r²SCAN predicts that Al₂BP₂As (P3m1) (-1.5% biaxial strain in the (10-10) plane) has a unit cell dimension c of 9.080 Å, a crystal density of 3.111 g/cc, a nearest-neighbor distance averaged over all atoms of 2.171 Å, a shortest P nearest-neighbour distance of 1.954 Å, a first-shell P bond distance (max.) of 2.328 Å and a perpendicular strain ε⊥ along the (101̄0) normal of 0.926 %. r²SCAN predicts that FeRh₃Al₂ (P4/mmm) (-3% uniaxial strain along [100]) has a unit cell dimension c of 9.106 Å, a crystal density of 8.835 g/cc, a nearest-neighbor distance averaged over all atoms of 2.563 Å, a shortest Fe nearest-neighbour distance of 2.597 Å, a first-shell Fe bond distance (max.) of 2.597 Å and an average lateral strain of 0.938 %. r²SCAN gives LiLa₂CuO₂S₂ (P4̄m2) (-0.8% biaxial strain in the (100) plane) a unit cell dimension c of 8.492 Å, a crystal density of 5.455 g/cc, a nearest-neighbor distance averaged over all atoms of 2.370 Å, a shortest O nearest-neighbour distance of 2.350 Å, a first-shell O bond distance (max.) of 2.366 Å and a perpendicular strain ε⊥ along the (100) normal of 0.444 %. HSE06 gives Ba₂LaTaO₆ (R3̄) (+2.4% biaxial strain in the (10-10) plane) a unit cell dimension c of 15.15 Å, a crystal density of 6.992 g/cc, a nearest-neighbor distance averaged over all atoms of 2.191 Å, a shortest Ba nearest-neighbour distance of 2.746 Å, a first-shell Ba bond distance (max.) of 2.783 Å and a perpendicular strain ε⊥ along the (101̄0) normal of -2.873 %. In experiments on unstrained FeS (mackinawite, P4/nmm), a = 3.675, c = 5.03 Å (sulfur-deficient FeS1-x, x 0.04-0.07) and the density is 4.3 g/cm³ (natural mineral, minor Ni, calculated from X-ray cell). r²SCAN+D3(BJ) gives iron monosulfide (P4/nmm) (+2% uniaxial strain along [100]) a unit cell dimension c of 4.965 Å, a crystal density of 4.630 g/cc, a nearest-neighbor distance averaged over all atoms of 2.137 Å, a shortest Fe nearest-neighbour distance of 2.137 Å, a first-shell Fe bond distance (max.) of 2.155 Å and an average lateral strain of -0.844 %. r²SCAN gives Pb₂SnSSe₂ (P3̄m1) (+1% biaxial strain in the (10-10) plane) a unit cell dimension c of 10.61 Å, a crystal density of 7.119 g/cc, a nearest-neighbor distance averaged over all atoms of 3.006 Å, a shortest Sn nearest-neighbour distance of 3.016 Å, a first-shell Sn bond distance (max.) of 3.028 Å and a perpendicular strain ε⊥ along the (101̄0) normal of -0.892 %. In the lab, unstrained Bi2O2Se (tetragonal layered, I4/mmm) shows a = 3.88, c = 12.16 Å. r²SCAN predicts that Bi2O2Se (I4/mmm) (+0.5% uniaxial strain along [100]) has a unit cell dimension c of 12.27 Å, a crystal density of 9.417 g/cc, a nearest-neighbor distance averaged over all atoms of 2.512 Å, a shortest O nearest-neighbour distance of 2.316 Å, a first-shell O bond distance (max.) of 2.322 Å and an average lateral strain of -0.146 %. r²SCAN predicts that YIr (P6₃/mmc) (remark: doubtful: two programs disagree under PBEsol) has a unit cell dimension c of 5.310 Å and an average Ir-site bond length (2 nearest neighbors) of 2.655 Å. r²SCAN predicts that cesium hexafluoroiodate(V) (R3̄) (-1% biaxial strain in the (10-10) plane) has a unit cell dimension c of 8.123 Å, a crystal density of 4.164 g/cc, a nearest-neighbor distance averaged over all atoms of 2.135 Å, a shortest F nearest-neighbour distance of 1.997 Å, a first-shell F bond distance (max.) of 1.998 Å and a perpendicular strain ε⊥ along the (101̄0) normal of 0.462 %. When unstrained BaZnBO3F (P-6) is measured, c = 4.28 Å. r²SCAN gives BaZnBO₃F (P6̄) (+3% biaxial strain in the (11-20) plane) a unit cell dimension c of 4.423 Å, a crystal density of 4.726 g/cc, a nearest-neighbor distance averaged over all atoms of 1.785 Å, a shortest B nearest-neighbour distance of 1.378 Å, a first-shell B bond distance (max.) of 1.381 Å and a perpendicular strain ε⊥ along the (112̄0) normal of -2.493 %. r²SCAN predicts that Ba₂HgCu (R3m) (remark: doubtful) has a unit cell dimension c of 25.46 Å. HSE06 gives MgAg₂SnTe₄ (I4̄) (-2.4% uniaxial strain along [100]) a unit cell dimension c of 12.89 Å, a crystal density of 5.370 g/cc, a nearest-neighbor distance averaged over all atoms of 2.783 Å, a shortest Mg nearest-neighbour distance of 2.794 Å, a first-shell Mg bond distance (max.) of 2.794 Å and an average lateral strain of 0.966 %. r²SCAN predicts that TaGa (P2₁/m) (remark: doubtful) has a unit cell dimension c of 5.248 Å. r²SCAN predicts that ScPt₂Zn (I4/mmm) (-0.75% uniaxial strain along [100]) has a unit cell dimension c of 7.442 Å, a crystal density of 13.32 g/cc, a nearest-neighbor distance averaged over all atoms of 2.756 Å, a shortest Zn nearest-neighbour distance of 2.754 Å, a first-shell Zn bond distance (max.) of 2.896 Å and an average lateral strain of 0.288 %. In experiments on unstrained Mn2As (tetragonal Cu2Sb-type, P4/nmm), a = 3.78, c = 6.28 Å. r²SCAN predicts that dimanganese arsenide (P4/nmm) (+1% uniaxial strain along [100]) has a unit cell dimension c of 6.509 Å, a crystal density of 6.519 g/cc, a nearest-neighbor distance averaged over all atoms of 2.577 Å, a shortest Mn nearest-neighbour distance of 2.564 Å and a first-shell Mn bond distance (max.) of 3.470 Å. As measured, unstrained ZnS (8H, P63mc) has a = 3.82, c = 24.96 Å. As measured, unstrained ZnS (phase not stated) has a density of 3980 kg/m³ (298 K). HSE06 gives 8H-zinc monosulfide (-2.4% biaxial strain in the (10-10) plane) a unit cell dimension c of 24.47 Å, a crystal density of 4.170 g/cc, a nearest-neighbor distance averaged over all atoms of 2.320 Å, a shortest S nearest-neighbour distance of 2.319 Å, a first-shell S bond distance (max.) of 2.341 Å and a perpendicular strain ε⊥ along the (101̄0) normal of 2.012 %. In the lab, unstrained Bi2Te3 (R-3m) shows a density of 7.73 g/cm³ (298 K). In the lab, unstrained Bi2Te3 (rhombohedral, R-3m) shows a = 4.38, c = 30.5 Å. r²SCAN+D3(BJ) gives rhombohedral Bi2Te3 (R-3m) (-3% uniaxial strain along [11-20]) a unit cell dimension c of 31.77 Å, a crystal density of 7.689 g/cc, a nearest-neighbor distance averaged over all atoms of 3.082 Å, a shortest Bi nearest-neighbour distance of 3.042 Å, a first-shell Bi bond distance (max.) of 3.250 Å and an average lateral strain of 0.996 %. When unstrained LiNbO2 (P63/mmc) is measured, a = 2.921, c = 10.459 Å (diffraction). r²SCAN predicts that layered lithium niobite (-2% uniaxial strain along [11-20]) has a unit cell dimension c of 10.46 Å, a crystal density of 5.819 g/cc, a nearest-neighbor distance averaged over all atoms of 2.096 Å, a shortest Nb nearest-neighbour distance of 2.122 Å, a first-shell Nb bond distance (max.) of 2.145 Å and an average lateral strain of 0.394 %. r²SCAN predicts that copper trifluoride (R3̄c) (-1.2% biaxial strain in the (10-10) plane) has a unit cell dimension c of 12.77 Å, a crystal density of 4.297 g/cc, a nearest-neighbor distance averaged over all atoms of 1.854 Å, a shortest F nearest-neighbour distance of 1.849 Å, a first-shell F bond distance (max.) of 1.880 Å and a perpendicular strain ε⊥ along the (101̄0) normal of 0.737 %. When unstrained Hf (hcp (A3 type), P63/mmc) is measured, the density is 13.3 g/cm³ (293 K, X-ray density). When unstrained Hf (α, hcp, P63/mmc) is measured, a = 3.206, c = 5.087 Å (298 K). r²SCAN predicts that hcp Hf (P63/mmc) (+1% biaxial strain in the (10-10) plane) has a unit cell dimension c of 5.090 Å, a crystal density of 13.11 g/cc, a nearest-neighbor distance averaged over all atoms of 3.144 Å, a shortest Hf nearest-neighbour distance of 3.144 Å, a first-shell Hf bond distance (max.) of 3.231 Å and a perpendicular strain ε⊥ along the (101̄0) normal of -0.721 %. HSE06 gives GaSbTeO₆ (P312) (remark: doubtful: two programs disagree under PBEsol) a unit cell dimension c of 5.920 Å. r²SCAN predicts that Ru3Pt2Ni (P4/mmm) (+1.5% biaxial strain in the (100) plane) has a unit cell dimension c of 11.47 Å, a crystal density of 15.05 g/cc, a nearest-neighbor distance averaged over all atoms of 2.608 Å, a shortest Pt nearest-neighbour distance of 2.655 Å, a first-shell Pt bond distance (max.) of 2.776 Å and a perpendicular strain ε⊥ along the (100) normal of -1.160 %. r²SCAN gives PbSn (R3̄m) (-1% uniaxial strain along [1-100]) a unit cell dimension c of 46.93 Å, a crystal density of 7.015 g/cc, a nearest-neighbor distance averaged over all atoms of 2.902 Å, a shortest Sn nearest-neighbour distance of 2.843 Å, a first-shell Sn bond distance (max.) of 2.930 Å and an average lateral strain of 0.307 %. r²SCAN gives Cu2InGaSe4 (I-4) (+2% uniaxial strain along [110]) a unit cell dimension c of 11.26 Å, a crystal density of 5.580 g/cc, a nearest-neighbor distance averaged over all atoms of 2.444 Å, a shortest Ga nearest-neighbour distance of 2.441 Å, a first-shell Ga bond distance (max.) of 2.450 Å and an average lateral strain of -0.613 %.